Task: estimate the GGA-PBEsol result for orthorhombic ordered Sc$_{0.5}$Ga$_{0.5}$N [Pmn2$_{1}$, orthorhombic] (remark: without LO-TO splitting).
Answer: ω$_{max}$(Γ) 642 cm⁻¹

Task: estimate the r²SCAN result for tetragonal Ag$_{2}$CdSe$_{4}$ [I4$_{1}$/a, tetragonal] (under an applied pressure of 8 GPa).
Answer: wavenumber of the lowest-lying optical phonon at the Brillouin zone centre (negative if imaginary) -36.05 cm⁻¹

Task: estimate the HSE result for rhombohedral RbOsF$_{6}$ [R-3m, rhombohedral] (remark: doubtful: two programs disagree under PBEsol).
Answer: average Rb-site bond length (12 nearest neighbors) 3.127 Å

Task: estimate the r²SCAN result for CdMgS2 [Pmn21] (+2.4% uniaxial strain along [001], other dimensions held) (remark: without LO-TO splitting).
Answer: ω$_{max}$(Γ) 340 cm⁻¹

Q: What does HSE give for CSi13 [R3m] (remark: doubtful: it includes the strain energy of another functional's geometry)?
A: The formation energy is 0.2 eV atom⁻¹.

Q: What does HSE give for cubic CoPd$_{3}$Si$_{8}$ [Pm-3m, cubic]?
A: The wavenumber of the lowest-lying optical phonon at the Brillouin zone centre (negative if imaginary) is 105.2 cm⁻¹.

Task: estimate the SCAN+rVV10 result for Y4N3 [Pm-3m].
Answer: formation energy -1.7 eV atom⁻¹

In experiments on KN3 (I4/mcm), the volume is 16.62 Å³/atom (diffraction).
Task: estimate the r2SCAN+D3(BJ) result for tetragonal KN$_{3}$.
Answer: cell volume per atom 16 Å³/atom

Q: What does PET-OMAD-S (machine-learned potential) give for stannite Cu2CdSiTe4 [I-42m]?
A: The cell volume per atom is 27 Å³/atom.

In experiments on unstrained Pt (Fm-3m), the plasma energy is 6.6 eV (300 K, infrared Drude fit) and the plasma energy is 5.15 eV (Drude fit by eye to infrared optical constants). In experiments on unstrained Pt (fcc, Fm-3m), the plasma energy is 5.15 eV (optical).
Task: estimate the optB86b-vdW result for Pt [Fm-3m] (+0.75% biaxial strain in the (111) plane).
Answer: electronic density of states near the Fermi level (within about 0.2 eV) 1.859 states/eV per atom, average v$_{F}$ 4.108 10⁵ m/s, free-carrier plasma energy averaged over all directions 8.633 eV, in-plane Drude plasma frequency 8.546 eV, free-carrier plasma energy in the c direction 8.806 eV and ρ$_{0λ}$ averaged over transport directions 3.586 10⁻¹⁶ Ω m²

Q: What does PET-MAD-S 1.6 (machine-learned potential) give for Zr3AgZn2 [P4/mmm] (+1.6% biaxial strain in the (001) plane, other dimensions held)?
A: The wavenumber of the lowest-lying optical phonon at the Brillouin zone centre (negative if imaginary) is 78.44 cm⁻¹.

Q: What does r²SCAN give for rhombohedral K$_{2}$ZnGeCl$_{6}$ [R3, rhombohedral]?
A: The electron effective mass m* is 0.85 m_e.